DFT results

Q: What does r2SCAN50 give for As$_{4}$Se$_{5}$ (No. 11) (at 6 GPa)?
A: The calculated minimum vertical band gap is 3.635 eV.

Q: What does r2SCAN0 give for O$_{4}$SbSc (No. 13)?
A: The calculated minimum vertical band gap is 5.986 eV.

Q: What does HISS give for LiC$_{2}$HO$_{2}$ (No. 2) (uniaxial strain ∥ [100]: -1.5%)?
A: The calculated minimum vertical band gap is 5.175 eV.

Task: estimate the HSE result for In2Al3As3P2 (Imm2).
Answer: calculated minimum vertical band gap 1.896 eV

Q: What does r²SCAN give for CdHg$_{3}$Se$_{5}$Zn (No. 44) (remark: doubtful: the gap is so narrow that the bands may be crossed or inverted)?
A: The calculated minimum vertical band gap is 0.026 eV.

Q: What does HSEsol+SOC give for CaO$_{6}$PbSrZr (No. 146) (uniaxial strain ∥ [1-100]: +0.8%)?
A: The calculated minimum vertical band gap is 4.023 eV.

Q: What does HISS give for silver thiophosphate (No. 31) ((100) plane strained biaxially by +1%, remaining dimensions unchanged)?
A: The calculated minimum vertical band gap is 2.730 eV.
In experiments on unstrained Ag3PS4 (Pmn21), the band gap is 2.43 eV (powder, diffuse reflectance).

Q: What does M06-SX give for Ga$_{3}$PSb$_{2}$ (No. 119) (at 1 GPa)?
A: The calculated minimum vertical band gap is 0.996 eV.

Q: What does HSE give for ottemannite (tin sesquisulfide) (No. 62) (uniaxial strain ∥ [010]: +0.5%)?
A: The calculated minimum vertical band gap is 1.696 eV, the E$_{strain}$ is 0.147 meV atom⁻¹ and the σ (uniaxial, tension positive) is 0.359 GPa.

Q: What does mBJ give for InAl2PAs2 (I-4m2)?
A: The calculated minimum vertical band gap is 2.031 eV.

Q: What does r2SCANh give for AlGaNa$_{2}$S$_{4}$ (No. 121) (lattice fixed to that of Na$_{2}$AlGaSe$_{4}$)?
A: The calculated minimum vertical band gap is 3.696 eV.

Task: estimate the DFT-LDA result for platinum(II) sulfide (No. 84).
Answer: calculated minimum vertical band gap 0.302 eV
Measurements on PtS (P42/mmc) find an optical gap of 1.4 eV (at an unstated temperature, by diffuse reflectance).

Task: estimate the HSE result for Mg3HgS4 (Cmmm).
Answer: calculated minimum vertical band gap 1.050 eV

Task: estimate the DD-PBE0 result for CdCl$_{6}$PTl (No. 149).
Answer: calculated minimum vertical band gap 4.365 eV

Q: What does CAM-B3LYP give for MgTe (R-3m) (-3% uniaxial strain along [11-20])?
A: The calculated minimum vertical band gap is 5.637 eV.
Experimentally, unstrained MgTe (F-43m) has a band gap of 3.5 eV (quoted in the Experimental column of Table 1).

Task: estimate the DD-RSH-CAM result for akimotoite (magnesium metasilicate) (No. 148) (+2.25% shear deformation between [11-20] and [0001]).
Answer: calculated minimum vertical band gap 10.49 eV
As measured, unstrained MgSiO3 (enstatite, Pbca) has a band gap of 8.8 eV (300 K, normal-incidence specular reflectance).